First-principles data

crystal  symmetry  case  theory  remark  result  experimental value
trigonal Hf2S5SeTa  P3m1  +1% uniaxial strain along [1-100]  PBE+D3(BJ)  -  density of electronic states g(E) within roughly 0.2 eV on either side of the Fermi level 0.287 states/eV per atom; strain energy per atom 0.831 meV/atom; axial stress under uniaxial loading (tensile positive) 1.344 GPa  -
NbMoS3Se  P3m1  +2.4% biaxial strain in the (0001) plane  PBE+D3(BJ)  -  lattice parameter along the a axis 3.329 Å; c lattice constant 12.07 Å; density 5.218 g cm⁻³; avg. NN distance rNN 2.471 Å; shortest Nb nearest-neighbour distance 2.454 Å; largest Nb–ligand distance in the first coordination shell 2.593 Å  -
AgCoRhF6  P42nm  -  PBE+U  -  net magnetic moment μ 0.33 μB/atom  -
tetragonal ordered CeTe0.5S0.5  P4/mmm  -  PET-OMat-S (machine-learned potential)  -  formation energy from the elements -1.57 eV/atom  -
3C-silicon carbide  F-43m  +2.4% uniaxial strain along [001], other dimensions held  PBE0  -  theoretical Eg 2.94 eV  unstrained SiC (3C, F-43m): band gap 2.36 eV (298 K)
antifluorite potassium hexabromorhenate  Fm-3m  -  DFT-PBE  not the ground state  net magnetic moment μ 0.33 μB/atom  -
Al8P3As5  Pm  -3.6% uniaxial strain along [001]  DFT-PBEsol  doubtful  static dielectric constant κ 11.1  -
hexagonal Cu4MgSi  P-6m2  at 10 GPa  DFT-PBEsol  -  lattice parameter along the a axis 4.059 Å; c lattice constant 4.940 Å; density 7.223 g cm⁻³; avg. NN distance rNN 2.373 Å; Si-site bond length averaged over the 11 nearest neighbours 2.528 Å  -
tetragonal ordered Mg0.8Zn0.2O  I4/mmm  -  rigid-ion Morse (force field)  -  G_VRH 102.9 GPa; Young's modulus E in the Hill approximation 257.5 GPa; elastic stiffness coefficient c11 311.7 GPa; elastic stiffness coefficient c12 94.78 GPa; elastic stiffness coefficient c13 108.5 GPa; elastic stiffness coefficient c33 300.7 GPa  -
hexagonal Al2N3Sc  P63mc  +3.38% shear strain between [1-100] and [11-20]  DFT-PBEsol  without LO-TO splitting  highest-frequency Γ mode without LO–TO splitting 809 1/cm  -
tetragonal BiCa2NbO6  P4/mmm  -  DFT-PBEsol  doubtful  density of electronic states g(E) within roughly 0.2 eV on either side of the Fermi level 0.138 states/eV per atom  -
MgCdSnGeO6  R3  -3% biaxial strain in the (0001) plane  GLLB-SC  -  reciprocal of the direction-averaged inverse hole effective mass 1.748 m₀  -
MgZn4O5  P63mc  -  DFT-PBEsol  -  theoretical Eg 1.00 eV  Mg0.2Zn0.8O (wurtzite, P63mc): band gap 3.58 eV (film, 300 K, UV-Vis transmittance and reflectance)
SiSn  Fm-3m  -  DFT-PBEsol  doubtful: it includes the strain energy of another functional's geometry  energy per atom referenced to the R3m structure 75.70 meV/atom  -
SnPtSe4  -  sheet, +0.75% biaxial strain in its plane  DFT-PBEsol  -  VBM depth below vacuum 5.51 eV  -
Li4Tl2CTe  R-3m  -  DFT-PBE  -  density of electronic states g(E) within roughly 0.2 eV on either side of the Fermi level 0.338 states/eV per atom  -